DFT results

Li9NTe3 in Pm-3m by HLE16 → relative permittivity εr (electronic contribution, averaged over directions) 4.657, optical absorption threshold at 10 per micron 4.279 eV, optical reflectance for 589 nm light 15.45 %, real part of the complex refractive index at 589 nm 2.295, imaginary refractive index (589 nm) 0.000, real part of the complex refractive index at 193 nm 2.232
K2HgSiTe4 in I-42m by PBEsol (remark: doubtful) → relative permittivity εr (electronic contribution, averaged over directions) 8.494, isotropically averaged refractive index n(λ → ∞) 2.914
Ba2AgSbO6 in I4/m by PBEsol (remark: doubtful) → relative permittivity εr (electronic contribution, averaged over directions) 8.279, isotropically averaged refractive index n(λ → ∞) 2.877
Ga2AlN2P in Imm2 by GAM (remark: doubtful) → relative permittivity εr (electronic contribution, averaged over directions) 7.094, isotropically averaged refractive index n(λ → ∞) 2.663
K2SrCdSb2 in P-4m2 by PBEsol (remark: doubtful) → relative permittivity εr (electronic contribution, averaged over directions) 8.910, isotropically averaged refractive index n(λ → ∞) 2.985
CsIF2 in P63/mmc by PBEsol → relative permittivity εr (electronic contribution, averaged over directions) 2.418, isotropically averaged refractive index n(λ → ∞) 1.555, Δn (ne − no) 0.121
ordered Mg0.5Cd0.5Se in P3m1 by PBEsol (remark: doubtful) → relative permittivity εr (electronic contribution, averaged over directions) 5.952, isotropically averaged refractive index n(λ → ∞) 2.440
Cs2UO2Cl4 in C2/m, +4.5% biaxial strain in the (010) plane by HLE16 → relative permittivity εr (electronic contribution, averaged over directions) 2.514, isotropically averaged refractive index n(λ → ∞) 1.585 [measured: unstrained Cs2UO2Cl4 (C2/m): refractive index 1.674 (at 589 nm, middle principal value)]
Li6UO6 in R-3m by PBEsol → relative permittivity εr (electronic contribution, averaged over directions) 3.211, isotropically averaged refractive index n(λ → ∞) 1.792, Δn (ne − no) -0.067, lowest zone-centre optic mode frequency (negative when imaginary) 37.79 1/cm
Pb2OPo in P4/nmm by PBEsol (remark: doubtful) → relative permittivity εr (electronic contribution, averaged over directions) 23.42, isotropically averaged refractive index n(λ → ∞) 4.840
SrZn2O3 in Immm by HLE16 → relative permittivity εr (electronic contribution, averaged over directions) 3.549, isotropically averaged refractive index n(λ → ∞) 1.884
CaRhO6Br in P312 by EV93 (remark: doubtful) → relative permittivity εr (electronic contribution, averaged over directions) 9.434, isotropically averaged refractive index n(λ → ∞) 3.071
CsLiHgTe2 in I-4m2 by PBEsol (remark: doubtful) → relative permittivity εr (electronic contribution, averaged over directions) 7.788, isotropically averaged refractive index n(λ → ∞) 2.791
Ba2HgSe2F2 in P-4m2 by PBEsol (remark: doubtful) → relative permittivity εr (electronic contribution, averaged over directions) 5.882, isotropically averaged refractive index n(λ → ∞) 2.425
BN in F-43m by PBEsol → relative permittivity εr (electronic contribution, averaged over directions) 4.632, isotropically averaged refractive index n(λ → ∞) 2.152, Δn (ne − no) 0.000 [measured: electronic permittivity 4.5 (cubic, 300 K), refractive index 2.117 (zincblende, nominally at 540-590 nm); BN (hexagonal layered (hBN), P63/mmc): size of the birefringence 0.9 (single crystal, at 250 nm, optically negative, imaging spectroscopic ellipsometry)]
NaLi2AcP2 in P-3m1 by PBEsol (remark: doubtful) → relative permittivity εr (electronic contribution, averaged over directions) 10.35, isotropically averaged refractive index n(λ → ∞) 3.216